Simulation summary

According to PBE, MgZn2Se3 (space group P3m1) (remark: without LO-TO splitting) has an ω_max(Γ) of 297 cm^-1.
According to SCAN, V2TaMoP4 (space group P-6m2) has a calculated bandgap of 0.0 eV.
According to r2SCAN, Cu3NbSe2S2 (space group Cmm2) has a density of 4.850 g/cm³, a mean nearest-neighbour distance of 2.352 angstrom, a lattice parameter a of 7.761 angstrom, a b-axis length of 8.009 angstrom, a unit-cell parameter c of 5.570 angstrom and a mean distance between the niobium site and the 4 closest atoms of 2.376 angstrom.
According to PBEsol, tetragonal BaTiO3 (space group P4mm) (+1% biaxial strain in the (001) plane) has a lowest Γ-point phonon frequency excluding acoustic modes (imaginary reported as negative) of -191.6 cm^-1, an ε∞ (isotropic average) of 6.330, a zero-frequency electronic refractive index (directional average) of 2.516 and a birefringence Δn (ne − no) of -0.124. Experiment gives unstrained BaTiO3 (P4mm) an electronic permittivity of 5.4 and a refractive index of 2.365 (at 546 nm). Experiment gives unstrained BaTiO3 (tetragonal, P4mm) a size of the birefringence of 0.055 (single crystal, at 589 nm, 298 K, optically negative, nc < na).
At the rev-vdW-DF2 level, Sn3S2Se (space group C2/m) shows a shortest Se–X distance (X in the first shell) of 2.743 angstrom and a distance from selenium to the furthest atom in its first coordination sphere of 3.021 angstrom.
At the PBEsol level, TaNbMo2Ni12 (space group Pmm2) (biaxially strained by -2.25% in the (001) plane, cell otherwise fixed) shows an electronic DOS in a window of about ±0.4 eV centered on the Fermi energy of 0.639 states/eV per atom.
At the PET-OMAD-S+D3(BJ) (machine-learned potential) level, CdI2-type SnSe2 (biaxially strained by +2.4% in the (0001) plane, cell otherwise fixed) (remark: without LO-TO splitting) shows an ω_max(Γ) of 220 cm^-1.
At the MACE-MPA-0 (machine-learned potential) level, CdZnTe2 (space group P-4m2) (remark: without LO-TO splitting) shows an ω_max(Γ) of 152 cm^-1.
According to TPSS, TiVO4 (space group P21/c) (-1.5% biaxial strain in the (001) plane) has a net magnetic moment μ of 0.2 Bohr magnetons per atom.
According to SCAN, TiNbO4 (space group P-4m2) has an electronic DOS in a window of about ±0.2 eV centered on the Fermi energy of 0.588 states/eV per atom, a spin polarisation in the vicinity of the Fermi level of 98.09 % and a maximum local spin moment of 0.517 Bohr magnetons.
At the PBE level, Sn2GaTaO6 (space group P4/mmm) shows an E_f of -1.8 eV/atom.
According to PBE, zinc-blende AlAs (space group F-43m) (+2.4% uniaxial strain along [001], other dimensions held) (remark: without LO-TO splitting) has an ω_max(Γ) of 337 cm^-1. When unstrained AlAs (zinc blende, F-43m) is measured, the highest zone-centre phonon is 363 cm⁻¹ (Raman).